DFT results

compound  space group  case  theory  calculated band gap [eV]  lab value
RbLa2CuTe4  Cmcm  -  r2SCAN  0.99  -
demicheleite-(I) (BiSI)  Pnma  -  HSE06  2.48  optical gap = 1.64 eV (optical absorption)
Hf3Zr3TcSb2  P-62m, hexagonal  -  r2SCAN  0.00  -
K3In5Se8  P422, tetragonal  -  HSE06  2.47  -
GaO  Imm2  -  evGW0  3.90  -
KNaAl2Si2O8  P1, triclinic  -  r2SCAN  5.35  -
Tl2Si2O7  C2/m, monoclinic  -  HSE06  2.68  -
rutile MgF2  P42/mnm  -  HSE06  9.47  band gap = 12.0 eV
Na2MgIn3  P4/mmm, tetragonal  -  PBE  0.00  -
LaSeF  P63/mmc, hexagonal  -  DD-r²SCANH with spin-orbit coupling  2.96  band gap = 2.81 eV (powder, diffuse reflectance)
Mg(ClO2)2  Ccce, orthorhombic  -  HSE06  4.29  -
K2BaBiH  P4/mmm, tetragonal  -  HSE06  1.00  -
HgMo3Te2Se4  P-6m2, hexagonal  start: r²SCAN  GW (G0W0@r²SCAN)  0.95  -
Li2LaSiN3  C2/m, monoclinic  -  HSE06  2.39  -
Rb2AuRhF6  Fm-3m, cubic  -  HSE06  2.46  -
elpasolite Rb2NaGaF6  -  -  HSE06  8.66  -
CaMg3Hg4  Im-3m, cubic  -  r2SCAN  0.00  -
SrPb2I6  P-31m, trigonal  -  HSE06  3.47  -
MgZn2TeO6  R3  -  G0W0 with spin-orbit coupling  4.62  -
Cu2Al2Se3S  C2, monoclinic  -  HSE06  2.47  -
Cs4Br9Cl3  R3m  -  DD-r²SCANH with spin-orbit coupling  4.23  -
NaAlBr4  P212121, orthorhombic  -  HSE06  5.40  -
Al2BP3O12  C2  -  r2SCAN  6.65  -
Ti4CuGe  I422, tetragonal  -  r2SCAN  0.00  -
LiAgBr2  I41/amd  -  DD-RSH-CAM with spin-orbit coupling  4.02  -
GaSbO4  Pmc21, orthorhombic  -  HSE06  3.65  -
LuTeI  Pmmn, orthorhombic  -  DD-r²SCANH with spin-orbit coupling  2.22  -
LiAgI2  Pmc21, orthorhombic  -  DD-RSH-CAM with spin-orbit coupling  4.71  -
RaPtF6  R-3  -  r2SCAN  3.24  -
Zn2In(BO3)Cl2  R3, rhombohedral  -  HSE06  4.16  -
KBrF4  I4/mcm, tetragonal  -  HSE06  5.11  -
Na2LiAlF6  R3  -  HSE06  9.82  -